Compound & Space group & System & Theory & Remark & Result & experiment \\
\hline
rhombohedral ZnAlAsS & R3m, #160 & under biaxial strain of +1% in the (10$\bar{1}$0) plane & DFT (PBEsol) & without LO-TO splitting & highest Γ-point phonon frequency 396 cm^-1 & - \\
monoclinic InAl$_{2}$GaAs$_{2}$Sb$_{2}$ & Pm, #6 & - & DFT (PBEsol) & - & longitudinal sound speed in the polycrystalline material 4.443 km/s; polycrystalline transverse sound velocity 2.454 km/s; elastic Debye temperature θ$_{D}$ 271.3 K & - \\
rhombohedral Ru$_{2}$Cu & R32, #155 & same cell size and shape as Ru$_{2}$Pt & DFT (PBEsol) & - & calculated E$_{gap}$ 0.00 eV & - \\
VRh & Pmma & on the lattice of CrRh & DFT (PBEsol) & - & lowest ω$_{opt}$(Γ) (< 0 if imaginary) 99.12 cm^-1 & - \\
tetragonal Ti$_{3}$Zn$_{2}$Ga & P4/mmm, #123 & under biaxial strain of -1.5% in the (001) plane & HISS & - & calculated E$_{gap}$ 0.00 eV & - \\
3R-silver aluminum oxide & - & - & PET-OMAD-S (machine-learned potential) & - & elastic modulus C$_{44}$ 20.38 GPa; ν (Hill average) 0.330 & - \\
hexagonal V$_{3}$C$_{2}$Si & P6$_{3}$/mmc, #194 & - & r2SCAN+SOC & - & heat of formation -0.60 eV/atom & - \\
tetragonal Ga$_{4}$As$_{2}$BiP & I$\bar{4}$, #82 & under biaxial strain of +1.6% in the (110) plane & r2SCAN meta-GGA & - & lowest ω$_{opt}$(Γ) (< 0 if imaginary) 67.28 cm^-1 & - \\
tetragonal lithium thioantimonate & I$\bar{4}$2m, #121 & - & r2SCAN+D3(BJ)-ATM & - & lowest ω$_{opt}$(Γ) (< 0 if imaginary) 106.1 cm^-1; average high-frequency dielectric constant 4.270; mean long-wavelength refractive index 2.066; signed birefringence (n$_{ε}$ − n$_{ω}$) 0.068 & - \\
inverse perovskite Er$_{3}$InN & - & - & rMS-RPBEl & - & V/N 22.3 A^3/atom & volume 21.25 Å³/atom (diffraction) \\
rhombohedral Ca$_{2}$FeAgO$_{6}$ & R$\bar{3}$, #148 & same cell size and shape as Sr$_{2}$FeAgO$_{6}$ & MS-PBEl & - & net magnetic moment μ 0.38 μB per atom & - \\
trigonal Cd$_{2}$HgZn$_{3}$Te$_{6}$ & P3m1, #156 & - & EV93 & doubtful & average high-frequency dielectric constant 8.616; mean long-wavelength refractive index 2.935 & - \\
monoclinic Ra$_{2}$SrWO$_{6}$ & C2/m, #12 & - & DD-RSH-CAM+SOC & - & calculated E$_{gap}$ 5.58 eV & - \\
orthorhombic Au$_{2}$InGaO$_{4}$ & Pnnm, #58 & - & PET-MAD-S 1.6+D3(BJ) (machine-learned potential) & without LO-TO splitting & highest Γ-point phonon frequency 695 cm^-1 & - \\
tetragonal VPd$_{7}$ & I4/mmm, #139 & ε_[110] = +1%, uniaxial & DFT (PBEsol) & without LO-TO splitting & highest Γ-point phonon frequency 230 cm^-1 & - \\
tetragonal BaPt$_{2}$Zn$_{2}$ & I4/mmm, #139 & - & HSE06 hybrid DFT & - & electronic DOS in a window of about ±0.2 eV centered on the Fermi energy 0.256 states/eV per atom & - \\
rhombohedral magnesium sulphide & R3m, #160 & - & DFT (PBEsol) & - & V/N 22.5 A^3/atom & MgS (Fm-3m): volume 17.61 Å³/atom (diffraction) \\
rhombohedral Mg$_{3}$Zr$_{2}$ & R$\bar{3}$m, #166 & - & OFR2 & - & electronic DOS in a window of about ±0.2 eV centered on the Fermi energy 0.746 states/eV per atom & - \\
trigonal Hf$_{3}$S$_{5}$Te & P3m1, #156 & - & r2SCAN+rVV10 & - & electronic DOS in a window of about ±0.2 eV centered on the Fermi energy 0.193 states/eV per atom & - \\
CaRh3GaGe & P-6m2 & - & DFT-LDA & - & V/N 16.5 A^3/atom & - \\
La4Ru4Si3Ge & I4mm & at 1.5 GPa & r2SCAN meta-GGA & without LO-TO splitting & highest Γ-point phonon frequency 357 cm^-1 & - \\
CaLi2 & Fd-3m & - & DFT-LDA & - & V/N 25.6 A^3/atom & volume 28.94 Å³/atom (diffraction) \\
trirutile-type magnesium tantalate & - & ε_[110] = -0.8%, uniaxial & DD-RSH-CAM & - & calculated E$_{gap}$ 5.54 eV & MgTa2O6 (P42/mnm): optical gap 4.28 eV (at an unstated temperature, from the absorption edge in transmission, on a single crystal) \\
monoclinic K$_{3}$Rh$_{3}$TeSe$_{5}$ & Cm, #8 & - & PET-OMat-S (machine-learned potential) & - & B$_{0}$ 47 GPa & - \\